Q: What does LDA give for Co4Ga3Ge (space group P4/mmm)?
A: The calculated E_g is 0.00 eV.

Q: What does r2SCAN+D3(BJ) give for NO2 (space group P-1) (at 8 GPa)?
A: The calculated E_g is 2.28 eV.

Task: estimate the HSE06 result for orthorhombic InGaAl₂Sb₄ (space group Amm2, no. 38).
Answer: calculated E_g 0.79 eV

Task: estimate the HSE06 result for tetragonal zinc silicon nitride (ZnSiN₂) (space group I4̄2d, no. 122) (-1.2% biaxial strain in the (001) plane).
Answer: calculated E_g 4.70 eV

Task: estimate the HSE06 result for orthorhombic Sc₆AlN₇ (space group Immm, no. 71).
Answer: calculated E_g 1.15 eV

Task: estimate the r2SCAN+SOC result for orthorhombic BaCaHgSb₂ (space group Cmc2₁, no. 36).
Answer: calculated E_g 0.28 eV

Task: estimate the HSE06 result for tetragonal AgCuZnSiSe₄ (space group I4̄, no. 82) (+1% biaxial strain in the (100) plane, other dimensions held).
Answer: calculated E_g 1.38 eV

Q: What does HISS give for orthorhombic perovskite strontium zirconium oxide (space group Pnma, no. 62) (+2% biaxial strain in the (001) plane, other dimensions held)?
A: The calculated E_g is 5.97 eV.

Q: What does LDA give for cubic Na3Sb (space group Fm-3m) (+1% uniaxial strain along [001], other dimensions held)?
A: The calculated E_g is 0.54 eV.
In the lab, Na3Sb (hexagonal, P63/mmc) shows a band gap of 1.1 eV (n-type photocathode).

Task: estimate the WC result for hexagonal Zr₄InO₂Se (space group P6̄m2, no. 187).
Answer: calculated E_g 0.00 eV

Q: What does GGA-PBEsol give for trigonal Cd₅SnS₄Te₂ (space group P3m1, no. 156) (remark: doubtful: the gap is so narrow that the bands may be crossed or inverted)?
A: The calculated E_g is 0.11 eV.

Task: estimate the GGA-PBEsol result for hexagonal vanadium(IV) oxide (VO₂) (space group P6₃/mmc, no. 194).
Answer: calculated E_g 0.00 eV
As measured, VO2 (monoclinic M1, P21/c) has an optical gap of 0.6 eV.

Task: estimate the optB88-vdW result for AgCuIn2Te4 (space group I-42m) (-2% biaxial strain in the (001) plane).
Answer: calculated E_g 0.00 eV

Q: What does HISS give for MgHg2SSe2 (space group Cmc21)?
A: The calculated E_g is 1.67 eV.

Task: estimate the HSE06 result for hexagonal CaCdAsH (space group P6₃mc, no. 186) (+1% uniaxial strain along [11-20]).
Answer: calculated E_g 1.81 eV

Q: What does HSEsol give for ZrNbV2Ge2 (space group P4mm)?
A: The calculated E_g is 0.00 eV.

Task: estimate the HSE06 result for tetragonal Ga₂AlP₃ (space group I4̄m2, no. 119).
Answer: calculated E_g 2.29 eV

Q: What does GW (G0W0 from HSE06) give for tetragonal In₄Ga₃AlAs₈ (space group P4̄m2, no. 115)?
A: The calculated E_g is 1.07 eV.

Task: estimate the HSE06 result for TiP-type zirconium monoarsenide.
Answer: calculated E_g 0.00 eV
Experiment gives it a band gap of 0 eV (metallic, no gap).

Task: estimate the HSE06 result for triclinic Li₂HgCl₃I (space group P1, no. 1).
Answer: calculated E_g 3.47 eV

Task: estimate the HSE06 result for tetragonal B₄P₂AsSb (space group P4̄m2, no. 115) (-4.5% uniaxial strain along [001]).
Answer: calculated E_g 1.02 eV

Task: estimate the SCAN+rVV10 result for tetragonal Zn₃CoN (space group P4/mmm, no. 123).
Answer: calculated E_g 0.00 eV

Q: What does HSE06 give for Sc2BiAsO6 (space group R3m)?
A: The calculated E_g is 4.85 eV.

Task: estimate the HSE06 result for GaBNP (space group P3m1).
Answer: calculated E_g 0.00 eV